First-principles data

According to r2SCAN meta-GGA, RbMnCrSe2 [No. 66] has a max. atomic moment of 4.02 Bohr magnetons and a magnetisation μ0M of 0.00 T.
At the a test of r2SCAN+rVV10's magnetic order (no splitting calculated) level, Co2(AsO4)F [I41/amd] shows an average altermagnetic splitting ⟨ΔE⟩ from HSE06 of 0.000 eV.
At the HSE06 hybrid DFT level, Y2MgO2Br4 [No. 11] shows a computed E_gap of 5.24 eV.
At the DFT (PBEsol) level, β-Si3N4 [P63/m] shows a volume of 10.5 Å³/atom. When Si3N4 (P63/m) is measured, the volume is 10.39 Å³/atom (150 K, diffraction).
According to r2SCAN+D4, Hg6O3Br [No. 2] has a density of 9.43 g cm⁻³.
According to r2SCAN+rVV10, U2ScSb3As2 [No. 139] has a volume of 24.7 Å³/atom.
According to r2SCAN+rVV10, KNbW2Se6 [P-62m] has a net spin moment of 0.00 Bohr magnetons per atom.
At the r2SCAN meta-GGA level, orthorhombic perovskite NaOsO3 shows a formation enthalpy of -1.44 eV per atom.